{"compound": "hexagonal diamond elemental silicon", "method": "spline MEAM (force field)", "average volume per atom [Å³/atom]": 20.0, "experiment": "Si (Fd-3m): volume 20.02 Å³/atom (298 K, diffraction)"}
{"compound": "Co4AlGa2Ge", "space_group": "Pmmm", "method": "DFT-PBEsol", "electronic density of states near the Fermi level (within about 0.4 eV) [states/eV per atom]": 0.565, "spin polarisation near the Fermi level [%]": 21.84, "VRH shear modulus G [GPa]": 79.36, "E_Hill [GPa]": 209.7, "ω_max(Γ) of the simulation cell [cm-1]": 355.2, "largest local spin magnetic moment μ_spin [μ_B]": 0.441}
{"compound": "IrNiCuAl", "space_group": "F-43m", "method": "MACE-MPA-0 (machine-learned potential)", "average volume per atom [Å³/atom]": 12.7}
{"compound": "Sb2SiO5", "space_group": "Cmc2_1", "method": "DFT-PBEsol", "lowest optical phonon frequency at Γ (imaginary shown as negative) [cm-1]": 46.66, "average ε∞": 4.834, "orientationally averaged refractive index in the long-wavelength limit": 2.199}